When RbInSiO4 (space group R-3, no. 148) is calculated with r2SCANh, the computed lowest direct bandgap is 4.31 eV, the density is 3.80 g/cc and the E_compound − E_competing phases is 140 meV/atom.
We ran HSE06 on BaGeIrO6 (space group P-31c, no. 163) and found that its computed lowest direct bandgap is 1.76 eV.
When Mn2SiO5 (space group I41/a, no. 88) is calculated with r2SCAN+U, the computed lowest direct bandgap is 1.06 eV.
When ordered CuI0.5Br0.5 (space group C2/m, no. 12) is calculated with r2SCAN, the computed lowest direct bandgap is 0.97 eV.
We ran HSE06 on barium monoferrite (BaFe2O4) (space group R-3m, no. 166) and found that its computed lowest direct bandgap is 3.27 eV.
We ran r2SCAN+rVV10 on GeBPO5 (space group P1, no. 1) and found that its computed lowest direct bandgap is 0.67 eV.
When CoBr2 (P-3m1) is measured, the band gap is 3.0 eV (film, 1 layer, scanning tunnelling spectroscopy). When cobalt(II) bromide (CoBr2) (space group Pnma, no. 62) is calculated with HSE06, the computed lowest direct bandgap is 3.55 eV.
We ran HSE06 on InOsO4 (space group I41md, no. 109) and found that its computed lowest direct bandgap is 1.69 eV, its density is 8.68 g/cc and its E_compound − E_competing phases is 3 meV/atom.
When NaSr2TcO6 (space group P21/c, no. 14) is calculated with r2SCAN, the computed lowest direct bandgap is 1.79 eV.
When YMnSiO5 (space group C2/c, no. 15) is calculated with HSE06, the computed lowest direct bandgap is 3.73 eV.
As measured, SrB4O7 (Pmn21) has a density of 4 g/cm³. When SrB4O7 (space group P41212) is calculated with HSE06, the computed lowest direct bandgap is 9.48 eV, the density is 4.02 g/cc and the E_compound − E_competing phases is 8 meV/atom.
When FrBiPo2 (space group R-3m, no. 166) is calculated with HSE06, the computed lowest direct bandgap is 0.98 eV and the computed SOC-corrected band gap is 0.00 eV.